Calculated properties

[GGA-PBEsol] Ag2AlBSe4 (No. 82): electron effective mass m* = 0.13 m₀
[revTPSS] NbRu3O8 (No. 12) (remark: doubtful: it includes the strain energy of another functional's geometry): enthalpy of formation = -1.31 eV per atom
[r²SCAN] Ag3NO3Se (No. 161), +0.5% uniaxial strain along [1-100]: a-axis lattice constant = 8.482 Å, c-axis length = 11.55 Å, crystallographic density Dx = 6.460 g/cm³, average nearest-neighbor distance ⟨dNN⟩ = 1.866 Å, distance from silver to the closest atom in its first coordination shell = 2.150 Å, longest Ag bond length in the first coordination shell = 2.182 Å [experiment: unstrained Ag3NO3Se (R3c): a = 8.462, c = 11.372 Å (crystal structure determination)]
[LAK] ScAsS (P4/nmm): enthalpy of formation = -1.43 eV per atom
[HSE] SrPb5Te6 (No. 12), -1.5% biaxial strain in the (001) plane: calculated minimum direct band gap = 1.496 eV, elastic strain energy = 2.921 meV atom⁻¹, mean in-plane stress σ∥ (positive = tensile) = -0.886 GPa
[SevenNet-0 (machine-learned potential)] Pb2Zn3SeTe4 (No. 71): volume = 27.9 Å3/atom
[PET-OMat-S (machine-learned potential)] Cr2Co3 (No. 139), at 10 GPa: volume = 10.3 Å3/atom
[vdW-DF3-opt1] wurtzite InN (P63mc), +4.5% shear strain between [11-20] and [1-100]: elastic strain energy = 5.131 meV atom⁻¹, tangential stress = 2.364 GPa
[r2SCAN-L] Ti6Ge2Si (No. 189): DOS within ~0.2 eV of EF = 0.567 states/eV per atom
[r²SCAN] Cs2CuAuC4 (No. 123): enthalpy of formation = 0.11 eV per atom
[r²SCAN] Mo2FeGaN (No. 123), on the lattice of Cr2FeGaN (remark: doubtful: a control may not isolate what it is meant to, or may not be quite as described): elastic stiffness coefficient c13 = 152.3 GPa, elastic stiffness coefficient c33 = 350.9 GPa, elastic stiffness coefficient c44 = 110.9 GPa, highest spin moment of any atom = 1.925 μB
[CHGNet 0.3.0 (machine-learned potential)] Ta2W5 (No. 12), +3% biaxial strain in the (001) plane, other dimensions held: elastic strain energy = 49.71 meV atom⁻¹, mean in-plane stress σ∥ (positive = tensile) = 14.39 GPa
[r2SCAN+rVV10] ordered GeS0.4Se1.6 (No. 12), on the lattice of Sn5S2Se8: average nearest-neighbor distance ⟨dNN⟩ = 2.561 Å, avg. NN distance at the Ge site (6 neighbors) = 2.612 Å
[GGA-PBEsol] Mn2CrPd6 (No. 69): calculated bandgap = 0.00 eV
[r2SCAN+rVV10] CrMoP2 (No. 187), P-6m2 order with 12% unlike pairs: calculated bandgap = 0.00 eV
[MS2] HfCo2NiSi5 (P3m1) (remark: doubtful: it includes the strain energy of another functional's geometry): enthalpy of formation = -0.33 eV per atom
[r²SCAN] ZnSi2O5 (No. 15): volume = 9.9 Å3/atom
[HSE] Nb3Mo2VC2N4 (No. 8): enthalpy of formation = -0.61 eV per atom
[r²SCAN] PbSnS3 (No. 127): enthalpy of formation = -0.37 eV per atom
[GGA-PBEsol] A-type Gd2O3, +1.6% biaxial strain in the (11-20) plane, other dimensions held: electron effective mass m* = 2.95 m₀
[GGA-PBEsol] B19 MoPt, +3% biaxial strain in the (001) plane: volume = 15.5 Å3/atom
[WC] LaZrN2 (R-3m): DOS within ~0.2 eV of EF = 0.277 states/eV per atom, mean carrier speed at the Fermi energy = 7.194 10⁵ m/s
[r²SCAN] Cs2Rb2Mg4Sb3As (No. 107), on the lattice of Cs2K2Mg4Sb3As: elastic-constant Debye temperature TD = 185.3 K
[vdW-DF2] C16H4Br4N4 (P-1), +1.2% biaxial strain in the (100) plane: electron effective mass m* = 3.37 m₀
[SG4] CuIn6Sb2 (No. 189): calculated bandgap = 0.00 eV
[GGA-PBEsol] ZnNi3 (I4/mmm): volume = 10.9 Å3/atom
[TPSS] α-Ta2C (remark: doubtful): mean carrier speed at the Fermi energy = 4.189 10⁵ m/s
[HSE06+BSE] In2Si2O7 (No. 12), at 3 GPa: refractive index n at 589 nm with electron-hole interaction = 1.904
[rVV10] Sn2Se3 (No. 148): calculated bandgap = 0.00 eV
[GGA-PBEsol] ScNiCr2O6 (No. 146) (remark: not the ground state): enthalpy of formation = -2.10 eV per atom
[GGA-PBEsol] Hf2MnPt9 (No. 139) (remark: not the ground state): magnetization M = 0.39 μB per atom
[HSE] Cu2Sb-type MnAlGe (P4/nmm), +1% uniaxial strain along [100], other dimensions held (remark: doubtful): elastic strain energy = 0.676 meV atom⁻¹, axial stress under uniaxial loading (tensile positive) = 1.179 GPa